{"formula": "indium gallium oxide InGa3O6", "sg": "R3, No. 146", "xc": "DFT-PBEsol", "mass density [g/cm^3]": 6.705, "average nearest-neighbor distance [Å]": 1.954, "unit-cell edge length a [Å]": 5.131, "c-axis length [Å]": 13.69, "average nearest-neighbor distance around In (CN = 6) [Å]": 2.177, "average nearest-neighbor distance around Ga (CN = 6) [Å]": 2.014}
{"formula": "L12 Ni3Fe", "sg": "Pm-3m, No. 221", "xc": "vdW-DF-C09", "total magnetic moment per atom [μ_B/atom]": 1.19, "measured": "saturation moment per atom 1.183 μB (magnetic induction)"}